compound	symmetry	case	observed	theory	volume [Å³ per atom]
Ruddlesden-Popper barium orthoplumbate	-	-	volume 17.44 Å³/atom (diffraction)	DFT-PBE	18.3
Ta2Nb2AsP3	C2	-1% uniaxial strain along [010]	-	PET-MAD-S 1.6 (machine-learned potential)	16.2
silicon dioxide	P6222, no. 180	-	volume 13.23 Å³/atom (diffraction)	PBE+D3(BJ)	13.9
ZrSi2O6	C222, no. 21	under 4 GPa	-	DFT-PBE	16.8
InBP2	P-3m1, no. 164	-	-	rVV10	18.2
Rb3B2V3O12	P31m, no. 157	-	-	PBE+U	16.0
10H-zinc(II) sulfide	P63mc, no. 186	(10-10) plane strained biaxially by +0.8%	unstrained ZnS (10-layer polytype, P63mc): volume 19.76 Å³/atom (diffraction)	PET-MAD-S 1.6 (machine-learned potential)	19.8
Al4P2AsSb	Pmm2, no. 25	-	-	CHGNet 0.3.0+D3(BJ) (machine-learned potential)	22.4
RuRhAl2	P4/mmm, no. 123	-	-	DFT-PBE	13.5
Co2PAs	Pmc21, no. 26	(001) plane strained biaxially by -3.6%	-	PET-MAD-S 1.6 (machine-learned potential)	11.7
AgSbTi2O6	R3	-	-	optB88-vdW	13.3
ilmenite-type silver bismuthate	-	-	volume 14.81 Å³/atom (diffraction)	SevenNet-l3i5 (machine-learned potential)	15.4
SnGeSi2O8	P2/m, no. 10	under uniaxial strain of +1% in the [010] direction	-	DFT-PBE	9.6
Hg2Zn4Se3Te3	P3m1, no. 156	-	-	RPBE+D4+SOC	27.2
GeSi3	R3m, no. 160	(0001) plane strained biaxially by +2%	-	DFT-PBE	21.9
KSrCO3F	P-6m2, no. 187	under uniaxial strain of +1.5% in the [0001] direction	unstrained KSrCO3F (P-6m2): volume 16.07 Å³/atom (293 K, diffraction)	DFT (r2SCAN)	16.2